First-principles data

| Compound | Space group | System | Functional | Remark | Result | measured |
|---|---|---|---|---|---|---|
| Hg2MnZnS2Se2 | P1 | +3% biaxial strain in the (001) plane, other dimensions held | DFT (LDA) | - | largest spin moment on one atom 4.631 μB | - |
| Gd2O3 | R-3c | - | r2SCANh | - | largest spin moment on one atom 6.934 μB | - |
| rhombohedral NiO | R3̄m | - | PBEsol+SOC | - | largest spin moment on one atom 1.260 μB; largest orbital moment on one atom, in size 0.121 μB | ordered moment = 1.8 μB (NaCl type, rhombohedrally distorted, for Ni) |
| NaMoTl2F6 | Fm-3m | -1% biaxial strain in the (111) plane | DFT (r2SCAN) | - | largest spin moment on one atom 1.962 μB; energy relative to the unstrained cell 0.681 meV/atom; mean in-plane stress, positive in tension -0.671 GPa | - |
| tetragonal PrTeF | P4/nmm | - | DFT-PBEsol | - | largest spin moment on one atom 1.993 μB | - |
| rhombohedral AlCoIrTa | R3m | - | hybrid DFT (HSE06) | - | largest spin moment on one atom 1.841 μB | - |
| rhombohedral FeNaO₃ | R3̄ | - | DFT (LDA) | - | largest spin moment on one atom 2.224 μB | - |
| tetragonal MoFr₂OI₅ | I4mm | -3% uniaxial strain along [110] | PBEsol+U+SOC | not the ground state | largest spin moment on one atom 1.045 μB; largest orbital moment on one atom, in size 0.121 μB | - |
| tetragonal Zn₃MnSe₄ | P4̄2m | - | r2SCAN+rVV10 | - | largest spin moment on one atom 4.405 μB | - |
| triclinic CuSeO₃ | P1̄ | at 4 GPa | r2SCAN+D4 | not the ground state | largest spin moment on one atom 0.674 μB | CuSeO3 (monoclinic, P21/c) at ambient pressure: ordered moment = 0.46 μB (for Cu, 1.5 K, neutron diffraction) |
| rhombohedral CrSiTe₃ | R3̄ | - | DFT (LDA) | - | largest spin moment on one atom 2.988 μB | ordered moment = 2.8 μB (rhombohedral van der Waals layered, single crystal, for Cr, 2 K, isothermal magnetization) |
| tetragonal CoCs₂ClF₅ | I4mm | - | LDA+U | - | largest spin moment on one atom 3.399 μB | - |